## rutile-type WO2
WC results
E_form: -1.97 eV per atom
experimental value: WO2 (P21/c): formation enthalpy -587 kJ/mol, or -2.03 eV/atom

## ordered ZnSe0.5Te0.5 (P3m1, no. 156)
r2SCAN meta-GGA results
E_form: -0.67 eV per atom

## SnY2Te4 (P1, no. 1), P1 ordering
DFT (PBEsol) results
E_form: -1.05 eV per atom

## InSbTe3 (P3m1)
HSE06+D3(BJ) results
remark: doubtful: it includes the strain energy of another functional's geometry
E_form: -0.22 eV per atom

## CoLa2SrBaTe2O12 (R3, no. 146)
DFT (PBEsol) results
E_form: -2.22 eV per atom

## RbDySe2 (R-3m, no. 166)
DFT (PBEsol) results
E_form: -1.70 eV per atom

## ZrNi5 (C2/m)
GAM results
E_form: -0.18 eV per atom
experimental value: ZrNi5 (F-43m): formation enthalpy -210 kJ/mol, or -0.362 eV per atom

## Al6Pt5 (Immm, no. 71)
HSE06 hybrid DFT results
E_form: -1.09 eV per atom

## HfCs2Cl4Br2 (C2/m, no. 12)
HSE06 hybrid DFT results
E_form: -2.06 eV per atom

## SnCo3Fe2 (P-3m1, no. 164)
DFT (PBEsol) results
E_form: -0.01 eV per atom

## GaIr7 (Fm-3m, no. 225)
DFT (PBEsol) results
E_form: -0.07 eV per atom

## LaBaNO (Pca2_1, no. 29)
MACE-MPA-0 (machine-learned potential) results
remark: doubtful: it relaxed to a cell whose proportions differ from the given one's by over 8%
E_form: -1.97 eV per atom

## Sn2PbBaO6 (P4/mmm, no. 123)
MACE-MPA-0 (machine-learned potential) results
E_form: -1.92 eV per atom

## ZnCu2O4 (I4_1/a, no. 88)
SCAN results
remark: doubtful: it includes the strain energy of another functional's geometry
E_form: -0.91 eV per atom

## BiNaBaTe3 (P2_1/m, no. 11)
PET-MAD-S 1.6 (machine-learned potential) results
E_form: -1.07 eV per atom

## FeAcLiH6 (P3m1, no. 156)
PET-OMat-S (machine-learned potential) results
E_form: -0.42 eV per atom

## Co3Ir4 (I4/mmm)
r2SCAN meta-GGA results
remark: doubtful: it includes the strain energy of another functional's geometry
E_form: 0.06 eV per atom

## LiNbO3 (R3m)
HSE06 hybrid DFT results
E_form: -2.57 eV per atom
experimental value: LiNbO3 (hexagonal, R3c): formation enthalpy -2.8299 eV/atom (298 K)

## Nb2Rb3S11 (C2/c, no. 15)
DFT (PBEsol) results
E_form: -0.90 eV per atom

## CaMgPH (R-3m)
MS-B86bl results
remark: doubtful: it includes the strain energy of another functional's geometry
E_form: -0.81 eV per atom

## PdPt5V4 (P4/mmm, no. 123)
optB88-vdW results
remark: doubtful: it includes the strain energy of another functional's geometry
E_form: -0.50 eV per atom

## AlIrTiMg (F-43m, no. 216)
DFT (PBEsol) results
E_form: -0.63 eV per atom

## Rb2SnBr2I2 (I4/mmm)
PET-OMAD-S (machine-learned potential) results
E_form: -1.32 eV per atom

## Au7Ag2 (P-31m)
rSCAN results
remark: doubtful: it includes the strain energy of another functional's geometry
E_form: -0.04 eV per atom